| compound | space group | system | theory | remark | result | measured |
|---|---|---|---|---|---|---|
| ordered In₀.₅Ga₀.₃₇₅Al₀.₁₂₅P | Pm | neutral indium vacancy (site 1 of 4), 32-atom cell | MS-PBEl | doubtful | calculated largest gap near E_F 0.973 eV | - |
| germanium(IV) sulfide | P4₂/nmc | selenium substituting for germanium, 1 in 8 | evGW0@r²SCAN | - | calculated largest gap near E_F 2.402 eV; calculated ε(lowest unoccupied) − ε(highest occupied) 2.402 eV | undoped GeS2 (phase not stated): band gap = 3.4 eV |
| Ni3V2O8 | Cmce | - | GW (G₀W₀@r²SCAN) | - | calculated largest gap near E_F 3.430 eV; calculated ε(lowest unoccupied) − ε(highest occupied) 3.430 eV | band gap = 2.35 eV (Kagome staircase, commensurate antiferromagnetic state, single crystal, 1.6 K, optical absorption) |
| Ba₂AuN | R3̄m | - | HSE06 | - | calculated largest gap near E_F 1.204 eV; calculated ε(lowest unoccupied) − ε(highest occupied) 1.204 eV | - |
| Al6P2As3Sb | Pm | neutral Sb-on-P antisite (site 1 of 2), 72-atom cell | B3PW91 | - | calculated largest gap near E_F 1.862 eV; calculated ε(lowest unoccupied) − ε(highest occupied) 1.862 eV | - |
| Lu₄Zr₃O₁₂ | P1̄ | neutral zirconium vacancy (site 1 of 2), 38-atom cell | PBEsol | doubtful: two programs disagree under PBEsol | calculated largest gap near E_F 3.550 eV | - |
| In3Al2As5 | I-4m2 | Ge substituting for In (site 2 of 2), 1 in 9 | HSE06 | - | calculated largest gap near E_F 0.862 eV; calculated ε(lowest unoccupied) − ε(highest occupied) 0.000 eV | - |
| copper(I) dicyanamide | Cmcm | - | HISS | - | calculated largest gap near E_F 3.988 eV; calculated ε(lowest unoccupied) − ε(highest occupied) 3.988 eV | - |